First-principles data

Crystal; Space group; System; experiment; Method; Remark; Result
Ga4 In1 P3 Sb2; R3m; under biaxial strain of +3% in the (0001) plane, other dimensions fixed; -; DFT-r2SCAN; -; lowest optical-branch frequency at the BZ center (negative for an imaginary mode) 40.39 cm^-1
Cd4HgZnS6; P3m1; -; -; DFT-r2SCAN; -; effective mass of electrons 0.14 m0
Au1 Ca1 Sb1 Sr1; F4̄3m; with the lattice vectors of SrCaAuBi; -; DFT-HSE06; -; computed Eg^dir 0.681 eV
La2 P1 Te1; P4/mmm; -; -; SCAN; doubtful: it includes the strain energy of another functional's geometry; formation energy from the elements -1.74 eV per atom
Ir1 Mn1 Sn1 Ti1; F4̄3m; -; -; r2SCAN+rVV10; -; volume 14.7 Å^3/atom
wurtzite-stannite Ag₂ZnSiS₄; -; (001) plane strained biaxially by -1%; -; DFT-r2SCAN; -; volume 20.5 Å^3/atom
Co1 Cu8; I4/mmm; -; -; MACE-MPA-0 (machine-learned potential); -; "C44 86.20 GPa; VRH Poisson's ratio 0.332; polycrystalline longitudinal sound velocity 4.793 km/s; polycrystalline shear wave velocity 2.404 km/s; Debye temperature ΘD from the average sound velocity 351.4 K"
Bi1 S1 Sb1 Se2; P3m1; with the lattice vectors of InSbSSe₂; -; r2SCAN+D3(BJ); -; lowest optical-branch frequency at the BZ center (negative for an imaginary mode) 51.57 cm^-1
C1 Ge3 Si3 Ta1; R3m; -; -; r2SCAN-L; -; average DOS within approximately ±0.2 eV of the Fermi level 0.387 states/eV per atom
In2 N4 Sn1 Zn1; I4̄; +4.5% [100]/[001] shear strain; -; DFT-r2SCAN; -; "energy difference ΔE with respect to the unstrained lattice 8.486 meV per atom; shear stress 4.154 GPa"
monoclinic HfO₂; -; (010) plane strained biaxially by +1%; unstrained HfO2 (monoclinic, P21/c): smallest direct gap = 5.61 eV (powder, 300 K, diffuse reflectance); HLE17; -; computed Eg^dir 4.466 eV
MgSnAsSb; R3m; -; -; SevenNet-l3i5 (machine-learned potential); -; volume 31.5 Å^3/atom
Mo1 Zr3; Cmmm; with the lattice vectors of Ta₃Mo; -; MS-PBEl; -; average DOS within approximately ±0.2 eV of the Fermi level 1.009 states/eV per atom
NiPtF6; R-3; -; -; DFT-HSE06; without LO-TO splitting; highest Γ-point phonon frequency 641 cm^-1
B4 Ti1 W3; Pmm2; -; -; PET-OMAD-S (machine-learned potential); -; formation energy from the elements -0.64 eV per atom
Cu1 Ga1 O2; C2/m; -; Cu1 Ga1 O2 (R-3m): volume = 11.32 Å³/atom (diffraction); vdW-DF-cx; -; volume 11.2 Å^3/atom